Formula, Space group, System, Theory, Remark, Result, measured
V3Fe4, I4/mmm, +2% biaxial strain in the (001) plane, mBEEF, doubtful, magnetization M 0.88 μ_B/atom, -
NaCl-type PuSb, -, -, DFT (PBEsol), -, V/N 29.2 Å3/atom, volume 30.15 Å³/atom (diffraction)
ZrVCrN₃, P3m1, "under biaxial strain of +1.5% in the (0001) plane, other dimensions fixed", r2SCAN meta-GGA, doubtful, M_orb for the most magnetic atomic species -0.021 μB; energy relative to the unstrained structure 8.141 meV/atom; direction-averaged in-plane stress σip (positive for tension) 8.012 GPa, -
B19 AuTi, -, +0.75% strain applied along the [010] axis, PET-OMat-S (machine-learned potential), -, V/N 17.2 Å3/atom, unstrained AuTi (Pm-3m): volume 17.23 Å³/atom (diffraction)
In₂Ni₂LaMg, P3̄m1, -, HSE06 hybrid DFT, -, electronic density of states near the Fermi level (within about 0.2 eV) 0.590 states/eV per atom, -
RbLiRhF6, P312, -, SevenNet-0 (machine-learned potential), -, K0 26 GPa, -
Ta4Ru3Co, I4/mmm, -, r2SCAN meta-GGA, -, magnetization M 0.16 μ_B/atom, -
N, Cmcm, at 1.5 GPa, HSE06+D3, -, computed energy band gap 9.07 eV, "N2 (Pa-3): optical gap 8.5 eV (film, 6 K, VUV absorption)"
CdSr₂H₆, P3̄m1, using the Sr₂MgH₆ cell parameters, DFT-LDA, -, hole effective mass (harmonic mean over directions) 0.344 m_e, -
ZnCa, Pnma, -, HISS, -, electronic density of states near the Fermi level (within about 0.2 eV) 0.530 states/eV per atom, -
Ti, Pm3̄n, -, AM05, -, electronic density of states near the Fermi level (within about 0.2 eV) 2.427 states/eV per atom; spin polarisation of the electronic states near the Fermi level -14.19 %; largest local spin magnetic moment μ_spin 0.299 μB, -
tetragonal YC2, I4/mmm, -2% uniaxial strain along [110], HSE06 hybrid DFT, -, electronic density of states near the Fermi level (within about 0.2 eV) 0.216 states/eV per atom; average Fermi velocity 10.62 10⁵ m/s; energy relative to the unstrained structure 4.035 meV/atom; σ_uniaxial (tensile > 0) -4.845 GPa, -